Formula  Case  Theory  Cell volume per atom [Å³/atom]  expt.
face-centered cubic platinum  -1.2% biaxial strain in the (111) plane  GFN1-xTB (tight binding)  17.4  unstrained Pt (Fm-3m): volume = 15.09 Å³/atom (diffraction)